Task: estimate the PET-OMat-S (machine-learned potential) result for HfWV2O8 in P2 (remark: without LO-TO splitting).
Answer: ω_max(Γ) 854 cm⁻¹

Task: estimate the PET-OMAD-S (machine-learned potential) result for Ag3AsS3 in #161 (under biaxial strain of -1.2% in the (0001) plane).
Answer: volume per atom 20 Å³ per atom
As measured, unstrained Ag3AsS3 (R3c) has a volume of 21.03 Å³/atom (300 K, diffraction).

Task: estimate the SevenNet-l3i5 (machine-learned potential) result for ZnCo2Ge in #225.
Answer: volume per atom 12 Å³ per atom

Task: estimate the r2SCAN result for Sc2In3AlN6 in #69 (applied [010]–[001] shear of +0.75%).
Answer: CBM effective mass 0.16 mₑ

Task: estimate the r2SCAN result for ScInGa2O6 in #164.
Answer: theoretical smallest valence-to-conduction band gap at the same k-point 2.906 eV

Task: estimate the PBE result for GdFePt in #74.
Answer: formation enthalpy -0.6 eV per atom

Q: What does LDA give for Y2Cr2O3S3 in #115?
A: The average DOS within approximately ±0.2 eV of the Fermi level is 0.362 states/eV per atom, the spin polarization near E_F is 92.68 % and the maximum local spin moment is 2.853 Bohr magnetons.

Q: What does r2SCAN give for SrI2 in #225 (under biaxial strain of +3% in the (001) plane)?
A: The theoretical band gap is 3.5 eV.

Q: What does PBEsol give for InBAlN3 in #4?
A: The D_calc is 5.435 g/cm^3, the average distance from each atom to its closest neighbor is 1.733 Å, the length of lattice vector a is 5.321 Å, the unit cell dimension b is 4.838 Å, the c-axis length is 5.325 Å and the ∠(a, c) of the conventional cell is 119.8 deg.

Q: What does rSCAN give for HfReSe4 in #10 (remark: doubtful: it includes the strain energy of another functional's geometry)?
A: The formation enthalpy is -0.7 eV per atom.

Q: What does PBE give for Pd2HgAg in #12 (ε_biax = +2% in the (010) plane, all other strains zero)?
A: The density of states at the Fermi level is 0.512 states/eV per atom, the strain energy E_s is 11.16 meV/atom and the mean biaxial stress (tension positive) is 4.862 GPa.

Task: estimate the PBEsol result for WGe2SiO8 in #5.
Answer: volume per atom 17 Å³ per atom

Q: What does r2SCAN give for TiYAl2O6 in #164 (remark: doubtful: the average over energy may be far from the value at the Fermi level itself, and can even change the other way)?
A: The average DOS within approximately ±0.2 eV of the Fermi level is 0.252 states/eV per atom.

Task: estimate the PBEsol result for Hf4CN3 in #65 ([100] axis strained uniaxially by +1.5%).
Answer: longest center-to-vertex distance in the Hf coordination polyhedron 2.288 Å and mean lateral strain ε_lat -0.349 %

Q: What does PBEsol give for Hg2TeS in #69?
A: The volume per atom is 25 Å³ per atom.

Q: What does PBE give for TaBiBr in #160 (under 1 GPa pressure)?
A: The average DOS within approximately ±0.2 eV of the Fermi level is 0.631 states/eV per atom.

Task: estimate the WC result for Ru2Rh3Co3 in #156 (under biaxial strain of +3% in the (0001) plane).
Answer: magnetic moment 0.8 μ_B/atom

Q: What does RPBE give for VW2 in #69 (under biaxial strain of -1.6% in the (001) plane)?
A: The average DOS within approximately ±0.2 eV of the Fermi level is 0.586 states/eV per atom, the avg. Fermi velocity v_F is 5.882 10⁵ m/s, the strain energy E_s is 11.11 meV/atom and the mean biaxial stress (tension positive) is -7.249 GPa.

Q: What does PBEsol give for Li5TaS5 in #12 (remark: doubtful: it includes the strain energy of another functional's geometry)?
A: The formation enthalpy is -1.2 eV per atom.

Task: estimate the rev-vdW-DF2 result for MoPI in #187 (under 1.5 GPa pressure).
Answer: average DOS within approximately ±0.2 eV of the Fermi level 0.767 states/eV per atom

Task: estimate the r2SCAN result for KTaO3 in Pm-3m (+0.8% biaxial strain in the (111) plane) (remark: doubtful).
Answer: orientationally averaged effective hole mass (harmonic average) 1.484 mₑ

Q: What does PBEsol give for C15 LaPt2 in #227?
A: The average DOS within approximately ±0.2 eV of the Fermi level is 0.373 states/eV per atom, the G_Hill is 72.47 GPa, the polycrystalline Young's modulus (Hill) is 189.8 GPa, the elastic stiffness coefficient c11 is 240.1 GPa, the elastic stiffness coefficient c12 is 128.6 GPa and the elastic stiffness coefficient c44 is 86.36 GPa.

Q: What does PBE give for Mo2Ru3Co in #8 ([010] axis strained uniaxially by +2.4%)?
A: The average DOS within approximately ±0.2 eV of the Fermi level is 1.068 states/eV per atom, the strain energy E_s is 7.289 meV/atom and the stress along the uniaxial loading direction (positive for tension) is 6.729 GPa.

Task: estimate the PBEsol result for VNiSi in #216 (same cell size and shape as TaNiSi).
Answer: average DOS within approximately ±0.2 eV of the Fermi level 1.401 states/eV per atom, avg. Fermi velocity v_F 1.194 10⁵ m/s, spin polarization near E_F 87.63 % and maximum local spin moment 0.867 Bohr magnetons